Crystal & Symmetry & System & expt. & Theory & Remark & Result \\
\hline
orthorhombic Cu$_2$GeTe$_3$ & Imm2, orthorhombic & - & a = 4.212 Å (X-ray powder diffraction, on the paper's own axes) & r2SCAN & - & lattice constant a 4.290 Å; lattice constant b 12.65 Å; lattice constant c 5.929 Å \\
HfSnS3Se & P-1 & P substituting for Se, 1 in 4 & - & HSE06+D3(BJ) & doubtful: it includes the strain energy of another functional's geometry & substitution energy 2.63 eV \\
cubic CdCl$_3$Cs & - & Pb replacing Cd, on 1 of 8 sublattice sites & undoped CdCl3Cs (P63/mmc): optical gap = 4.75 eV (optical absorption) & DD-RSH-CAM & - & computed widest gap near the Fermi level 5.133 eV; computed gap between filled and empty levels 5.133 eV \\
trigonal Ag$_5$O$_6$Pb$_2$ & P$\bar{3}$1m, trigonal & - & - & PBEsol & - & density of states within about 0.4 eV of the Fermi level 0.115 states/eV per atom \\
tetragonal La$_2$Ni$_2$O$_5$(101) surface & P4$_2$/m, tetragonal & slab thickness = 8.3 Å & - & r2SCAN & doubtful: the cell isn't fully relaxed & ionization potential 4.19 eV \\
tetragonal Al$_5$Ni$_2$RuTi$_2$ & P4/mmm, tetragonal & - & - & PBEsol & - & density of states within about 0.2 eV of the Fermi level 0.609 states/eV per atom \\
monoclinic Cl$_6$CsV(010) surface & C2/m, monoclinic & slab thickness = 17.2 Å & - & WC & - & electron affinity 6.10 eV \\
VMoAs4 & Cm & Sn substituting for As (next to 3 As, 2 Mo and 1 V), 1 in 24 & - & optPBE-vdW & - & density of states within about 0.4 eV of the Fermi level 0.479 states/eV per atom \\
tetragonal IrPt$_2$Ti & P4/mmm, tetragonal & Ag replacing Pt, on 1 of 16 sublattice sites & - & HSE06 & - & density of states within about 0.4 eV of the Fermi level 0.379 states/eV per atom \\
Nb4AuZnC2 & P-6m2 & neutral Zn vacancy, 32-atom cell & - & r2SCAN & - & mean outward shift of the defect site's first shell of neighbours -0.018 Å; largest shift of a host atom 0.067 Å \\
InP(110) surface & - & slab thickness = 14.5 Å & surface energy = 0.86 J/m² (single crystal, (110) face, indentation bend fracture) & r2SCAN+SOC & doubtful: it includes the strain energy of another functional's geometry & surface energy 0.73 J/m2 \\
TaMoRuCo$_{5}$ & #38 & - & - & r2SCAN & - & formation energy 0.02 eV/atom \\